Experiment gives Cd0.8Zn0.2O (alloy, Fm-3m) an optical gap of 2.52 eV (film, Optical gap). HSE06 predicts that ordered Cd₀.₈Zn₀.₂O [R3m] (at 8 GPa) has a calculated lowest direct bandgap of 1.014 eV.
r2SCAN gives Mg₃Zn₃SeTe₅ [P3m1] a ρ_calc of 4.542 g/cm3, a mean NN distance of 2.657 angstrom, a lattice parameter a of 4.374 angstrom, a cell parameter along the c axis of 21.75 angstrom and a mean distance between the magnesium site and the 4 closest atoms of 2.753 angstrom.
HSE06 gives Na₂Li₂IrO₄ [C2/m] a magnetization M of 0.11 μ_B/atom.
rev-vdW-DF2 predicts that CuAgC₈As₆ [Cm] has an average DOS within approximately ±0.4 eV of the Fermi level of 0.256 states/eV per atom.
rSCAN predicts that CaHfNb2O8 [I-4m2] has a calculated lowest direct bandgap of 3.858 eV.
LDA gives LiHg₂TlSe₄ [I-42m] (remark: doubtful: the gap is so narrow that the bands may be crossed or inverted) a calculated lowest direct bandgap of 0.054 eV.
LDA predicts that CaZnGe [P6₃/mmc] has an average DOS within approximately ±0.2 eV of the Fermi level of 0.209 states/eV per atom.
MACE-MPA-0 (machine-learned potential) gives Lu₄Sc₂IrO₁₂ [P1] a V/N of 12.5 Å3/atom.
PBEsol predicts that Hf₂Pt₆B [Fm-3m] has an average DOS within approximately ±0.2 eV of the Fermi level of 1.004 states/eV per atom.
Experimentally, Bi4Ti3O12 (phase not stated) at ambient pressure has a refractive index of 2.59 (single crystal). LAK predicts that tetragonal Bi₄Ti₃O₁₂ (at 7.5 GPa) has a strong optical absorption onset E_onset at 10 μm⁻¹ of 3.859 eV, a R at 589 nm of 20.82 %, a RI at 589 nm of 2.678, an extinction coefficient k at 589 nm of 0.000, a RI at 193 nm of 2.575 and an extinction coefficient k at 193 nm of 1.849.
PET-OMat-S (machine-learned potential) predicts that WTeO₆ [P6/mmm] has a V/N of 15.3 Å3/atom.
PET-OMat-S (machine-learned potential) gives VMoSe₄ [Cm] (remark: doubtful: it includes the strain energy of another functional's geometry) a formation energy per atom of -0.68 eV/atom.
r2SCAN predicts that Zr₄ZnCdN [P-1] has an average DOS within approximately ±0.4 eV of the Fermi level of 0.700 states/eV per atom.
r2SCAN gives La₃SiN [Cmcm] (remark: doubtful: it includes the strain energy of another functional's geometry) a formation energy per atom of -0.94 eV/atom.
AM05 predicts that Cd4ZnSeTe4 [I-4m2] has a calculated lowest direct bandgap of 0.766 eV.
PBEsol+DMFT gives CrTi₅MoN₇ [R3m] (on the lattice of CrTi5HfN7) a long-time d-shell moment in the paramagnet (maximum over sites) of 2.149 Bohr magnetons and a largest instantaneous d-electron local moment of 2.611 Bohr magnetons.